Computed values

Calculations on Ti<sub>2</sub>TaHfO<sub>8</sub> (C2/m) ((001) biaxial strain, ε = +4.5%) with CHGNet 0.3.0 (machine-learned potential) yield a volume per atom of 11.9 Å^3/atom.

With MS2, we obtain for Sn<sub>2</sub>NiMgO<sub>6</sub> (R3) (ferromagnetic) a max. atomic spin moment m<sub>s</sub> of 1.699 μ_B.

Calculations on tetragonal AuCsBr3 perovskite (#139) with DFT-LDA yield an electron band mass of 0.18 m_0.

With r2SCAN meta-GGA, we obtain for Ta<sub>5</sub>Zr<sub>3</sub>N<sub>6</sub> (C2/m) (constrained to the Ta<sub>5</sub>Nb<sub>3</sub>N<sub>6</sub> lattice) a density of electronic states g(E) within roughly 0.4 eV on either side of the Fermi level of 0.385 states/eV per atom, a VRH shear modulus G of 152.6 GPa, a Young's modulus (Voigt–Reuss–Hill average) of 399.7 GPa, an isotropic Poisson ratio (VRH) of 0.310, a longitudinal wave velocity of the polycrystalline aggregate of 6.605 km s⁻¹ and a shear sound speed (polycrystalline) of 3.467 km s⁻¹.

Calculations on Pt<sub>5</sub>Mn<sub>3</sub> (P4/mmm) with DFT (PBEsol) (remark: not the ground state) yield a second-order elastic constant C<sub>13</sub> of 176.3 GPa, a second-order elastic constant C<sub>33</sub> of 270.7 GPa, a second-order elastic constant C<sub>44</sub> of 96.05 GPa, a max. atomic spin moment m<sub>s</sub> of 3.586 μ_B, an isotropic Poisson ratio (VRH) of 0.343 and a longitudinal wave velocity of the polycrystalline aggregate of 4.229 km s⁻¹.

With HSE06 hybrid DFT, we obtain for Cr<sub>3</sub>C<sub>2</sub> (Cmcm) ((001) biaxial strain, ε = +3%) a calculated electronic band gap of 0.00 eV. In experiments on unstrained Cr3C2 (Pnma), the band gap is 0 eV (metallic, no gap).

Calculations on AlAs (Cmcm) with HSE06 hybrid DFT yield a density of electronic states g(E) within roughly 0.2 eV on either side of the Fermi level of 0.289 states/eV per atom.

With MACE-MPA-0+D3(BJ) (machine-learned potential), we obtain for GaIn<sub>3</sub>Se<sub>3</sub>S (Cm) a volume per atom of 28.1 Å^3/atom.

With DFT (PBEsol), we obtain for AlGaPAs (P3m1) ((0001) biaxial strain, ε = +1.5%) an electron band mass of 0.09 m_0.

Calculations on Ru<sub>3</sub>YB<sub>2</sub> (P6/mmm) with HSE12s yield a density of electronic states g(E) within roughly 0.2 eV on either side of the Fermi level of 0.498 states/eV per atom.

Calculations on SrAg2Te2 (I4/mmm) with HISS yield a calculated direct band gap of 1.600 eV, a hole effective mass (harmonic mean over directions) of 0.426 m_0, a VRH shear modulus G of 11.87 GPa, a Young's modulus (Voigt–Reuss–Hill average) of 32.65 GPa, an energy relative to the P-3m1 phase of 88.72 meV atom⁻¹ and an isotropic Poisson ratio (VRH) of 0.376.

With TPSSh, we obtain for CaSb (P6<sub>3</sub>/mmc) ((0001) biaxial strain, ε = +4.5%) (remark: doubtful) a ΔE vs. the undeformed cell of 29.75 meV atom⁻¹.

Calculations on AuPF<sub>6</sub> (C2/c) with DSH yield a calculated direct band gap of 7.625 eV.

Calculations on In<sub>3</sub>Cu<sub>3</sub>Ag (I4mm) with DFT (PBEsol) yield a density of electronic states g(E) within roughly 0.2 eV on either side of the Fermi level of 0.347 states/eV per atom.

With HSE06 hybrid DFT, we obtain for Zn<sub>2</sub>SbTi<sub>3</sub>O<sub>8</sub> (R-3m) ((10-10) biaxial strain, ε = +2%) a calculated electronic band gap of 0.00 eV.

Calculations on Ir5CoAl4 (P4/mmm) (+1% biaxial strain in the (001) plane) with r2SCAN meta-GGA (remark: doubtful: the run may have ended in a false, metastable or unconverged electronic or spin state) yield a magnetization M of 0.00 μB per atom.

Calculations on SiHF3 (P63) (at 2 GPa) with DD-r2SCANH+SOC yield a calculated electronic band gap of 14.13 eV.

Calculations on NiPdFeV (P2/m) with DFT (PBEsol) yield a magnetization M of 0.63 μB per atom.

Calculations on HfTiVS6 (P3m1) (on the lattice of HfTiVSe6) with r2SCAN+D3(BJ) yield a magnetization M of 0.11 μB per atom.

With GAM, we obtain for Ge<sub>2</sub>H<sub>4</sub>O<sub>2</sub>SSe (Pc) (4 GPa) a hole effective mass (harmonic mean over directions) of 1.081 m_0.

With PET-OMat-S (machine-learned potential), we obtain for IrFe<sub>2</sub>Rh<sub>6</sub>Ti<sub>3</sub> (C2/m) a VRH shear modulus G of 87.04 GPa, a Young's modulus (Voigt–Reuss–Hill average) of 221.7 GPa, an isotropic Poisson ratio (VRH) of 0.273, a longitudinal wave velocity of the polycrystalline aggregate of 5.149 km s⁻¹, a shear sound speed (polycrystalline) of 2.876 km s⁻¹ and a Debye temperature Θ<sub>D</sub> from the average sound velocity of 395.5 K.

Calculations on scheelite-type LuVO4 (I41/a) with r2SCAN meta-GGA yield a volume per atom of 11.4 Å^3/atom. As measured, LuVO4 (I41/amd) has a volume of 12.80 Å³/atom (298 K, diffraction).

With MACE-MPA-0 (machine-learned potential), we obtain for NpSi<sub>3</sub> (P4/mmm) an E<sub>f</sub> of -0.26 eV/atom.

Calculations on CoPdNiSi6 (P3m1) with HSE12s yield a density of electronic states g(E) within roughly 0.2 eV on either side of the Fermi level of 0.133 states/eV per atom.